Computed values

Within PBEsol on HSE06 bands with spin–orbit coupling, SnSi7 (Pmm2) is found to have an isotropically averaged electron mobility μe at 300 K of 1192 cm2/V·s and an isotropically averaged hole mobility (T = 300 K) of 472.2 cm2/V·s.
Within HSE, Pb4SbBiO (I4mm, tetragonal) is found to have a lowest q = 0 optical phonon frequency ν_opt (minus sign if imaginary) of -27.93 cm⁻¹.
Within GGA-PBEsol, WSiGe (P3_212, trigonal) is found to have an elastic constant C44 of 121.9 GPa, a Hill-averaged Poisson ratio of 0.243, a polycrystalline longitudinal sound velocity of 5.871 km s⁻¹, an isotropic aggregate VS of 3.418 km s⁻¹ and a Debye temperature from elastic constants of 467.4 K.
Within BEEF-vdW, PdIn2 (Fm-3m) is found to have an average volume per atom of 23.4 Å^3/atom.
CaHf2Pt2 intermetallic (I4/mmm, tetragonal) was studied in r²SCAN, where its ΔHf equals -0.95 eV/atom.
Within r2SCAN+D3(BJ)+SOC, Zr5ScRu2Pt4 intermetallic (I4mm, tetragonal) is found to have a density of states within about 0.4 eV of the Fermi energy of 0.648 states/eV per atom and a ΔE_mix vs. P4/mmm Sc3RuPt2 and P4/mmm Zr3RuPt2 of -1.163 meV/atom.
Ga2CdGeAs4 (I-42m, tetragonal) was studied in MACE-MPA-0 (machine-learned potential), where its modulus of rigidity (Hill average) equals 22.22 GPa, its aggregate Young's modulus Y (VRH) equals 58.74 GPa, its elastic constant C11 equals 73.28 GPa, its elastic constant C12 equals 48.31 GPa, its elastic constant C13 equals 45.62 GPa and its elastic constant C33 equals 68.67 GPa.
titanium disulfide (P6_3mc, hexagonal) was studied in vdW-DF3-opt2, where its average volume per atom equals 19.1 Å^3/atom. When TiS2 (C2/m) is measured, the volume is 39.12 Å³/atom (diffraction).